First-principles data

compound & space group & system & theory & volume per atom [Å³/atom] & observed \\
\hline
CsSnVSe4 & P21 & - & r2SCAN+rVV10 & 31.9 & - \\
monoclinic Na$_{2}$MnTcO$_{4}$ & P2/m & - & r2SCAN+U & 11.3 & - \\
ThFe2P2 & I4/mmm & - & r²SCAN & 15.3 & - \\
orthorhombic GdScGe & Pnma & - & r²SCAN & 23.5 & - \\
monoclinic Rb$_{2}$Ti$_{2}$O$_{5}$ & C2/m & - & GGA-PBE & 17.1 & - \\
rhombohedral Hf$_{2}$Te$_{3}$ & R$\bar{3}$ & - & r2SCAN+rVV10 & 27.6 & - \\
orthorhombic Sb$_{2}$O$_{3}$ & Cmc2$_{1}$ & - & r2SCAN+rVV10 & 17.2 & Sb2O3 (Fd-3m): volume 17.34 Å³/atom (diffraction) \\
BaAl2 & Imma & - & r²SCAN & 27.2 & - \\
ZrNbGa & I4/mmm & no spin & r²SCAN & 18.9 & - \\
hexagonal MgFe$_{6}$P$_{4}$ & P$\bar{6}$m2 & - & r²SCAN & 12.1 & - \\
monoclinic Be$_{7}$Nb$_{2}$MoN$_{10}$ & Cm & - & r²SCAN & 9.2 & - \\
monoclinic NaAuTe$_{4}$ & P2$_{1}$/c & - & r2SCAN+rVV10 & 31.0 & - \\
trigonal CrFeBe$_{4}$ & P$\bar{3}$m1 & - & r²SCAN & 9.0 & - \\
orthorhombic KTaF$_{6}$ & Cmcm & - & GGA-PBE & 27.6 & - \\
monoclinic RbPbLuF$_{6}$ & Pc & - & GGA-PBE & 19.7 & - \\
rhombohedral Co$_{4}$ZnSi$_{3}$ & R3 & - & r²SCAN & 11.0 & - \\
monoclinic VO$_{2}$ & P2$_{1}$/c & - & r²SCAN & 11.0 & volume 9.84 Å³/atom (diffraction) \\
orthorhombic SiS$_{2}$ & F222 & - & r2SCANh & 26.2 & SiS2 (I-42d): volume 21.34 Å³/atom (diffraction) \\
trigonal Ca$_{4}$U$_{2}$O$_{9}$ & P$\bar{3}$c1 & - & r²SCAN & 14.9 & - \\
orthorhombic Na$_{3}$NbSe$_{4}$ & Cmc2$_{1}$ & - & GGA-PBE & 26.9 & - \\
hexagonal PI$_{3}$ & P6$_{3}$ & - & r2SCAN+D4 & 41.0 & - \\
tetragonal VPt$_{2}$Zn & I4/mmm & - & r²SCAN & 14.4 & - \\
monoclinic Na$_{3}$BiO$_{4}$ & C2/c & - & GGA-PBE & 13.6 & Na3BiO4 (P2/c): volume 13.08 Å³/atom (diffraction) \\
monoclinic BaBeSi$_{2}$Te$_{6}$ & C2 & - & HSEsol & 33.7 & - \\